Simulation summary

- NbCrN2 (space group P4/mmm), +1.5% uniaxial strain along [100]: PBEsol volume 9.7 Å³/atom
- W4MoN5 (space group P-6m2), -1% (0001) biaxial strain: LAK volume 10.2 Å³/atom
- bcc Au: PBEsol volume 17.1 Å³/atom; vs expt.: Au (Fm-3m): volume = 16.96 Å³/atom (diffraction)
- h-TiAl2, +0.75% (001) biaxial strain: PBE volume 16.2 Å³/atom; vs expt.: unstrained TiAl2 (Cmmm): volume = 16.09 Å³/atom (diffraction)
- Al2PAs (space group R3m), -3% strain applied along the [0001] axis: r2SCAN volume 21.3 Å³/atom
- Fe2S3 (space group R-3c), +1.5% strain applied along the [0001] axis: r2SCAN volume 13.9 Å³/atom
- B20 NiSi (space group P213): PBEsol volume 11.2 Å³/atom; vs expt.: NiSi (Pnma): volume = 12.09 Å³/atom (diffraction)
- Si3Ge2Sn (space group Imm2), -2.4% (001) biaxial strain: PBEsol volume 22.3 Å³/atom
- GaAlN2 (space group P3m1), -2.4% biaxial strain in the (0001) plane: PBE volume 10.8 Å³/atom
- Sr2Mn2O5 (space group P4/mmm), non-spin-polarized: PBEsol volume 11.5 Å³/atom; vs expt.: Sr2Mn2O5 (Pbam): volume = 12.58 Å³/atom (diffraction)
- orthorhombic InS: PBEsol volume 23.1 Å³/atom; vs expt.: volume = 23.29 Å³/atom (diffraction)
- Si2AlMo2N5 (space group R3m): PET-OMat-S (machine-learned potential) volume 9.0 Å³/atom
- Ag2CuSn (space group Pmn21): PBEsol volume 16.8 Å³/atom
- TaMo3 (space group P4/mmm): EAM (force field) volume 16.1 Å³/atom
- Ti2GeO6 (space group C222), -1.2% uniaxial strain along [100]: CHGNet 0.3.0 (machine-learned potential) volume 19.2 Å³/atom
- LiAlTe2 (space group R3m): MACE-MPA-0 (machine-learned potential) volume 30.1 Å³/atom
- AlGa2Sb3 (space group I-4m2): PBEsol volume 28.8 Å³/atom
- Ga2NP (space group R3m): PBEsol volume 15.6 Å³/atom
- TaWN2 (space group P-6m2): PBE volume 10.7 Å³/atom
- CoIr2Si6 (space group P-3m1): optB86b-vdW volume 14.6 Å³/atom
- MnCoNi2 (space group C2/m): LDA volume 9.9 Å³/atom
- WNiAl3 (space group I4mm), at 5 GPa: SevenNet-l3i5 (machine-learned potential) volume 13.5 Å³/atom
- NiAg2Zn (space group P4/mmm): r2SCAN volume 14.5 Å³/atom
- Mo3C2 (space group P63/mmc), P = 8 GPa: SevenNet-0 (machine-learned potential) volume 11.7 Å³/atom